Simulation summary

[PBEsol] francium ruthenium fluoride FrRuF6 in R-3m, (11-20) surface, 8.1 Å slab: electron affinity = 6.2 eV
[PBEsol] Li4Ba2Cd4SiGe3 in Cm: heat of formation = -0.4 eV per atom
[r2SCAN] Zr-Mn compound Zr4Mn in I4/m: density of states within about 0.2 eV of the Fermi energy = 0.970 states/eV per atom
[rVV10] Mg6YTi in P4/mmm (remark: doubtful: the run may have ended in a false, metastable or unconverged electronic or spin state): density of states within about 0.4 eV of the Fermi energy = 0.968 states/eV per atom, maximum spin magnetic moment on a single atom = 0.001 Bohr magnetons
[vdW-DF-C09] calcium scandium silver telluride Ca2ScAgTe4 in P2/m, Na substituting for Ca (site 2 of 2), site fraction 1/8 (remark: doubtful: it includes the strain energy of another functional's geometry): ΔE_sub = 2.0 eV
[vdW-DF2] barium chromium oxide Ba3Cr2O8 in R-3m, Mn substituting for Cr, site fraction 1/4: density of states within about 0.4 eV of the Fermi energy = 0.338 states/eV per atom, electron spin polarization in an energy window around EF = 84.71 %, total spin magnetic moment of the cell = 5 Bohr magnetons, maximum spin magnetic moment on a single atom = 1.525 Bohr magnetons
[HSE06] Ti-Al compound TiAl2 in Cmmm, Li substituting for Al (site 1 of 3), site fraction 1/24: ΔE_sub = 0.8 eV
[HSE06] K2YSbSe4 in P2/m, P substituting for Se (next to 1 Sb and 2 Y), site fraction 1/16 (remark: doubtful: the cells may differ in a second way, such as a distortion that only some of them made, so their differences needn't come from the stated change): calculated largest energy gap near the Fermi level = 1.974 eV
[HSE06] Rh-Al compound Rh7Al in Fm-3m, neutral Rh vacancy (next to 12 Rh), supercell of 32 atoms: density of states within about 0.4 eV of the Fermi energy = 0.641 states/eV per atom
[r2SCAN+SOC] Sr-Pt-In compound SrPtIn in P213, (001) surface, 3.5 Å slab: density of states within about 0.2 eV of the Fermi energy = 0.893 states/eV per atom
[PBEsol] Au-Cu compound AuCu2 in I4/mmm: volume per atom = 13 Å³ per atom
[r2SCAN+D3(BJ)-ATM] hafnium zirconium vanadium sulfide HfZrVS6 in Cm: calculated energy gap = 0.0 eV
[r2SCAN] Ta-Pt compound TaPt4 in I4/m, (100) surface, 12.5 Å slab: average nearest-neighbor distance ⟨dNN⟩ = 2.705 Å, vertical distance between the film's topmost and bottommost nuclei = 11.63 Å, shortest interatomic distance = 2.635 Å
[WC] Ba-Ni-Zn compound Ba2NiZn in R3m, (11-20) surface, 6.5 Å slab: density of states within about 0.2 eV of the Fermi energy = 0.674 states/eV per atom
[HISS] silver cadmium gallium selenide AgCd2GaSe4 in Pm, Al substituting for Ga, site fraction 1/4: calculated largest energy gap near the Fermi level = 0.427 eV, calculated ε(lowest unoccupied) − ε(highest occupied) = 0.427 eV; vs experimental value: undoped AgCd2GaSe4 (Pmn21): band gap = 1.7 eV (293 K, optical absorption edge)
[LDA] Bi2SSeI2 in Pm, two-dimensional structure, 2L (remark: doubtful): electron affinity = 4.8 eV
[r2SCAN] ScCo4Au in F-43m, neutral Au-on-Co antisite, 24-atom cell, from the pure elements: formation enthalpy = 0.2 eV
[r2SCAN+SOC] B20 PtAl in P213, Cu substituting for Pt, site fraction 1/16: ΔE_sub = 1.3 eV
[HISS] scandium niobium silicide ScNb2Si2 in P4/mbm, (100) surface, 17.1 Å slab: calculated energy gap = 0.0 eV
[r2SCAN] MgZnSi2N4 in I-4: ZnSiN2–MgSiN2 mixing energy (I-42d endmembers as reference) = -4.707 meV/atom
[PBEsol+DMFT] AlB2-type TiB2, Pb substituting for Ti, dopant: Pb, 25%: highest long-lived on-site d-electron moment in the paramagnetic (PM) phase = 0.093 Bohr magnetons, maximum instantaneous local moment of a d shell = 1.564 Bohr magnetons
[PBEsol+DMFT] W-Pd-Ni compound WPdNi6 in P4/mmm, neutral Pd vacancy, supercell of 32 atoms: highest long-lived on-site d-electron moment in the paramagnetic (PM) phase = 0.373 Bohr magnetons, maximum instantaneous local moment of a d shell = 1.045 Bohr magnetons
[HSE06] tantalum oxide Ta2O5 in Cmmm, S substituting for O (site 3 of 3), site fraction 1/30: unit-cell parameter a = 3.819 Å, b = 13.21 Å, unit cell dimension c = 3.824 Å, average bond length at the dopant site (2 nearest neighbors) = 2.385 Å, ΔV_atom/V_atom = 0.366 %
[HSE06] Ta-Nb-Mo compound TaNb2Mo13 in P4/mmm: volume per atom = 16 Å³ per atom
[MACE-MPA-0 (machine-learned potential)] iron nickel telluride Fe2NiTe2, Ga substituting for Fe in a sheet, site fraction 1/8: ΔE_sub = 0.0 eV
[r2SCAN] Pd-Co-Ni-Sn compound Pd2CoNi3Sn8 in P1: calculated density = 8.882 g cm⁻³, average nearest-neighbor distance ⟨dNN⟩ = 2.651 Å, unit-cell parameter a = 6.578 Å, b = 6.664 Å, unit cell dimension c = 6.666 Å, mean bond length at the Ni site for 10-fold coordination = 2.690 Å
[r2SCAN+D3(BJ)] SnPt3S4Se4 in Cm, neutral antisite S on the Pt sublattice (next to 3 S and 3 Se), relative to the pure elements, supercell of 36 atoms (remark: doubtful: it includes the strain energy of another functional's geometry): formation enthalpy = 2.6 eV
[HSE06] Cd2ZnS2Te in Imm2: heat of formation = -0.7 eV per atom
[TASK] Sn2HfSiO6 in R3, neutral Sn interstitial, supercell of 40 atoms: calculated largest energy gap near the Fermi level = 1.454 eV, calculated ε(lowest unoccupied) − ε(highest occupied) = 0.730 eV
[HSE06+D3] SrO4Cl2 in Ccce: unit-cell parameter a = 5.956 Å, b = 13.08 Å, unit cell dimension c = 5.923 Å, calculated density = 3.203 g cm⁻³, average nearest-neighbor distance ⟨dNN⟩ = 1.702 Å, average spacing between neighboring layers = 6.540 Å; vs experimental value: a = 5.98, b = 12.752, c = 5.979 Å (293 K, diffraction, on the paper's own axes); SrO4Cl2 (phase not stated): density = 3.23 g/cm³ (298 K)
[r2SCAN+SOC] Sr-La-Ag compound SrLa5Ag6 in Cmmm, (100) surface, 8.0 Å slab (remark: doubtful: it includes the strain energy of another functional's geometry): surface energy γ = 0.8 J m-2
[SevenNet-l3i5 (machine-learned potential)] Pb5STe4 in Immm: volume per atom = 34 Å³ per atom